Computed values

DFT-r2SCAN predicts that Cu (space group Fm-3m) has a density of states within about 0.2 eV of the Fermi level of 0.283 states/eV per atom, a mean Fermi velocity of 11.51 10⁵ m/s, a shear modulus (Hill average) of 57.33 GPa, a Young's modulus (Hill average) of 153.8 GPa, an elastic constant C11 of 200.0 GPa and an elastic constant C12 of 142.3 GPa. In experiments on it, the shear modulus is 44 GPa (approximate), the Young's modulus is 120 GPa (hard drawn), the C11 is 168.7 GPa (fcc, 300 K, resonant ultrasound spectroscopy) and the C12 is 121 GPa (single crystal, 300 K).

DFT-PBEsol predicts that Ba2FeVO6 (space group Pmm2) ([100] axis strained uniaxially by -1.6%) has a density of states within about 0.2 eV of the Fermi level of 0.266 states/eV per atom, a spin polarisation near the Fermi level of -40.64 %, a largest spin moment on one atom of 3.168 μB, an energy relative to the unstrained cell of 1.920 meV/atom and a uniaxial stress, positive in tension of -3.217 GPa.

DFT-PBEsol predicts that In2AlP2Bi (space group P3m1) has a density of states within about 0.2 eV of the Fermi level of 0.208 states/eV per atom.

revPBE gives Zr2Si (space group I4/mcm) (biaxially strained by +4.5% in the (001) plane) a density of states within about 0.2 eV of the Fermi level of 0.454 states/eV per atom.

DFT (LDA) predicts that Ag2PdPbO4 (space group I-4m2) has a density of states within about 0.2 eV of the Fermi level of 0.420 states/eV per atom.

vdW-DF-cx gives Zr2InC MAX phase (space group P63/mmc) (+3% biaxial strain in the (0001) plane) a density of states within about 0.2 eV of the Fermi level of 0.308 states/eV per atom.

PBE+D3(BJ) predicts that GaSb3Se4Te2 (space group R3m) (same cell size and shape as ScSb3Se4Te2) (remark: doubtful) has a density of states within about 0.2 eV of the Fermi level of 0.078 states/eV per atom.

PW91 predicts that CoPdGe2 (space group Pmn2_1) (+3% uniaxial deformation along [100], cell otherwise fixed) has a density of states within about 0.2 eV of the Fermi level of 0.419 states/eV per atom, an energy relative to the unstrained cell of 6.091 meV/atom and a uniaxial stress, positive in tension of 4.330 GPa.

WC predicts that Ga3N2As (space group P3m1) has a density of states within about 0.2 eV of the Fermi level of 0.115 states/eV per atom.

DFT-PBE predicts that HfMoN2 (space group P-3m1) (biaxially strained by -1% in the (11-20) plane) has a density of states within about 0.2 eV of the Fermi level of 0.293 states/eV per atom, an energy relative to the unstrained cell of 4.441 meV/atom and a mean in-plane stress, positive in tension of -6.532 GPa.

DFT (LDA) predicts that MgZnSe2 (space group P4/mmm) (under +2.25% shear between [110] and [001]) (remark: doubtful) has a density of states within about 0.2 eV of the Fermi level of 0.163 states/eV per atom.

DFT (LDA) predicts that CrTi2VC4 (space group C2/m) (+0.8% biaxial strain in the (100) plane) has a density of states within about 0.2 eV of the Fermi level of 0.493 states/eV per atom.

DFT-PBEsol predicts that PtPdNi2Si4 (space group Pm) has a density of states within about 0.2 eV of the Fermi level of 0.270 states/eV per atom.

DFT (LDA) gives Li2IrOsO6 (space group R-3) a density of states within about 0.2 eV of the Fermi level of 0.426 states/eV per atom.

DFT (LDA) predicts that Cd3ZnO4 (space group P-6m2) (remark: doubtful) has a density of states within about 0.2 eV of the Fermi level of 0.031 states/eV per atom.

DFT-PBE gives Ir3Te5Se (space group Cm) (biaxially strained by +1.6% in the (010) plane) a density of states within about 0.2 eV of the Fermi level of 0.205 states/eV per atom, an energy relative to the unstrained cell of 6.459 meV/atom and a mean in-plane stress, positive in tension of 2.657 GPa.

DFT-PBEsol predicts that SrInVO4 (space group I4mm) (at p = 5 GPa) (remark: doubtful: the average over energy may be far from the value at the Fermi level itself, and can even change the other way) has a density of states within about 0.2 eV of the Fermi level of 0.404 states/eV per atom.

SCAN gives Fe6GaAs (space group P-6m2) (ferromagnetic order) a density of states within about 0.2 eV of the Fermi level of 0.549 states/eV per atom, a spin polarisation near the Fermi level of -38.61 % and a largest spin moment on one atom of 2.614 μB.

optB88-vdW gives PdTeSe (space group P3m1) a density of states within about 0.2 eV of the Fermi level of 0.453 states/eV per atom and a mean Fermi velocity of 5.860 10⁵ m/s.

DFT-PBEsol predicts that CsCl-type CuZr (remark: doubtful: the average over energy may be far from the value at the Fermi level itself, and can even change the other way) has a density of states within about 0.2 eV of the Fermi level of 1.365 states/eV per atom.

DFT-r2SCAN gives InBSbAs (space group P3m1) a density of states within about 0.2 eV of the Fermi level of 0.378 states/eV per atom and a mean Fermi velocity of 7.868 10⁵ m/s.

DFT-PBE predicts that RuCoNi2 (space group Cc) ([100] axis strained uniaxially by -1.2%) has a density of states within about 0.2 eV of the Fermi level of 1.458 states/eV per atom, a spin polarisation near the Fermi level of -31.79 %, a largest spin moment on one atom of 1.608 μB, an energy relative to the unstrained cell of 1.671 meV/atom and a uniaxial stress, positive in tension of -3.618 GPa.

DFT (LDA) gives Al2Cu (space group Fm-3m) (at p = 20 GPa) a density of states within about 0.2 eV of the Fermi level of 0.260 states/eV per atom and a mean Fermi velocity of 11.59 10⁵ m/s.

LDA (VWN) predicts that Mn4AuZn3 (space group P4/mmm) has a density of states within about 0.2 eV of the Fermi level of 0.730 states/eV per atom, a spin polarisation near the Fermi level of -33.72 % and a largest spin moment on one atom of 3.490 μB.

DFT (LDA) gives CuZn3O4 (space group Cm) a density of states within about 0.2 eV of the Fermi level of 0.310 states/eV per atom, a spin polarisation near the Fermi level of -93.37 % and a largest spin moment on one atom of 0.552 μB.

DFT-PBEsol predicts that VNbSi2 (space group Pmmm) has a density of states within about 0.2 eV of the Fermi level of 0.644 states/eV per atom and a mean Fermi velocity of 4.922 10⁵ m/s.

DFT-PBE predicts that cubic BaPbO3 (remark: doubtful) has a density of states within about 0.2 eV of the Fermi level of 0.120 states/eV per atom.

DFT (LDA) gives VRh2Sn (space group I4/mmm) a density of states within about 0.2 eV of the Fermi level of 0.962 states/eV per atom, a mean Fermi velocity of 2.088 10⁵ m/s, a spin polarisation near the Fermi level of 63.46 % and a largest spin moment on one atom of 1.055 μB.

RPBE predicts that LaAgAl3 (space group I4mm) has a density of states within about 0.2 eV of the Fermi level of 0.277 states/eV per atom.

DFT-PBE predicts that Mg4N (space group Pm-3m) has a density of states within about 0.2 eV of the Fermi level of 0.368 states/eV per atom.

DFT-PBEsol predicts that SnAlAsSe (space group P4/mmm) has a density of states within about 0.2 eV of the Fermi level of 0.260 states/eV per atom and a mean Fermi velocity of 9.323 10⁵ m/s.

DFT (LDA) predicts that Ca2InN (space group Cmcm) has a density of states within about 0.2 eV of the Fermi level of 0.297 states/eV per atom.